DFT results

ZnSnSe (space group P3m1), fixed HgSnSe cell; DFT (PBEsol); calculated bandgap energy 0.00 eV
Pd4Zn2GaSn (space group P4/mmm); hybrid DFT (HSE06); calculated bandgap energy 0.00 eV
Mo2N (space group P-31m); SCAN+rVV10; average volume per atom 12.1 Å3/atom [measured: Mo2N (I41/amd): volume 11.76 Å³/atom (diffraction)]
YCd2AsO6 (space group R3); SevenNet-0 (machine-learned potential); minimum optical phonon frequency ω_min at the Γ point (imaginary modes negative) 70.65 cm⁻¹
MgIrGa (space group I4mm); DFT (PBEsol) (remark: doubtful: differences from other cells or methods may come from unequal k-meshes, smearings or other settings); minimum optical phonon frequency ω_min at the Γ point (imaginary modes negative) 167.7 cm⁻¹
SiGe (space group R-3m); Tersoff (force field) (remark: without LO-TO splitting); ω_max(Γ) 507 cm⁻¹ [measured: Si0.5Ge0.5 (diamond-type random alloy, Fd-3m): highest zone-centre phonon 490 cm⁻¹ (film, 300 K, Raman scattering)]
Ga2AlAs3 (space group F222); DFT (r2SCAN); DOS within ~0.4 eV of E_F 0.317 states/eV per atom; frequency of the highest optical mode at Γ in the computed cell 298.1 cm⁻¹
TiNbVW (space group F-43m), biaxially strained by +0.75% in the (001) plane; DFT (r2SCAN) (remark: without LO-TO splitting); ω_max(Γ) 235 cm⁻¹
ScNbCo4 (space group F-43m); DFT (r2SCAN); DOS within ~0.2 eV of E_F 1.242 states/eV per atom
InAl2B2N5 (space group Imm2), +1.5% uniaxial strain along [001]; hybrid DFT (HSE06); minimum optical phonon frequency ω_min at the Γ point (imaginary modes negative) 136.6 cm⁻¹
HfTaB4 (space group Pmmm); hybrid DFT (HSE06); bulk modulus B 291 GPa
NbVB8 (space group C2/m); PET-MAD-S 1.6 (machine-learned potential); G_H 244.5 GPa; Young's modulus (Voigt–Reuss–Hill average) 555.9 GPa; frequency of the highest optical mode at Γ in the computed cell 945.9 cm⁻¹; energy of mixing ΔE_mix (reference states: VB4 and NbB4, both in space group Immm) 42.35 meV atom⁻¹; isotropic Poisson ratio (VRH) 0.137; longitudinal wave velocity of the polycrystalline aggregate 11.27 km/s
L21 Rh2CuSn; hybrid DFT (HSE06) (remark: doubtful: it includes the strain energy of another functional's geometry); formation enthalpy -0.55 eV per atom
TiSnO4 (space group I41/amd); DFT (r2SCAN); calculated bandgap energy 3.43 eV
Au2AgZn (space group R-3m); DFT (PBEsol) (remark: without LO-TO splitting); ω_max(Γ) 200 cm⁻¹
Mg2Pb3 (space group R-3m), +3.6% shear, axes [0001] and [11-20]; DFT (r2SCAN); minimum optical phonon frequency ω_min at the Γ point (imaginary modes negative) 13.43 cm⁻¹
Sn2SiS2Se4 (space group P3m1); rVV10; bulk modulus B 36 GPa
HfAu2Al (space group Fm-3m); HISS; DOS within ~0.2 eV of E_F 0.238 states/eV per atom; mean magnitude of the group velocity on the Fermi surface 10.16 10⁵ m/s
Na2Ga2TeSe3 (space group C2); hybrid DFT (HSE06); average volume per atom 28.5 Å3/atom
Au3Cu2In (space group P-6m2); r2SCAN+SOC; average volume per atom 16.4 Å3/atom
SrMg2H6 (space group P4/mmm); MS2; calculated E_g (direct) 3.354 eV
Y3ScCu4 (space group P4/mmm); hybrid DFT (HSE06); calculated bandgap energy 0.00 eV
TiPtSi (space group F-43m), +1% biaxial strain in the (001) plane; DFT (r2SCAN); minimum optical phonon frequency ω_min at the Γ point (imaginary modes negative) 251.4 cm⁻¹; mean phonon thermal conductivity κ_ph at a temperature of 300 K 26.91 W m-1 K-1; 300 K lattice thermal conductivity (LTC) transverse to the c axis 26.50 W m-1 K-1; phonon thermal conductivity along the c-axis at 300 K 27.71 W m-1 K-1; Tr(κ_L)/3 at 300 K with zero isotopic mass variance 28.13 W m-1 K-1
2H-ScCuO2 (space group P63/mmc), at 7.5 GPa; HSEsol; calculated bandgap energy 3.60 eV [measured: ScCuO2 (3-layer polytype, R-3m) at ambient pressure: optical gap 3.88 eV (powder, UV-vis absorption spectra)]
CoNi2Pd (space group R-3m); DFT (PBEsol); DOS within ~0.2 eV of E_F 1.169 states/eV per atom; mean magnitude of the group velocity on the Fermi surface 3.160 10⁵ m/s; near-E_F spin polarization -68.92 %; G_H 97.74 GPa; Young's modulus (Voigt–Reuss–Hill average) 255.4 GPa; stiffness matrix element C11 382.6 GPa
MoAs (space group P6_3/mmc); PET-OMat-S (machine-learned potential) (remark: without LO-TO splitting); ω_max(Γ) 293 cm⁻¹
AgRhGeS4 (space group Imma); PBE0-1/3; calculated bandgap energy 2.65 eV
VW2C2N (space group Amm2); PET-OMAD-S (machine-learned potential) (remark: without LO-TO splitting); ω_max(Γ) 692 cm⁻¹
W8Hg (space group I4/mmm), uniaxial strain ∥ [001]: +1.2%; HISS; calculated bandgap energy 0.00 eV
YPt3P (space group P4mm), biaxially strained by -1% in the (001) plane; DFT (PBEsol); minimum optical phonon frequency ω_min at the Γ point (imaginary modes negative) 80.54 cm⁻¹
FeRhNi (space group I4mm); MN15-L; DOS within ~0.2 eV of E_F 0.908 states/eV per atom; mean magnitude of the group velocity on the Fermi surface 3.789 10⁵ m/s; near-E_F spin polarization -57.37 %; maximum local spin moment 3.199 μB
ZnSiN2 (space group R-3m), +1.5% axial strain along [0001] at fixed cross-section; DD-r2SCANH; calculated E_g (direct) 4.535 eV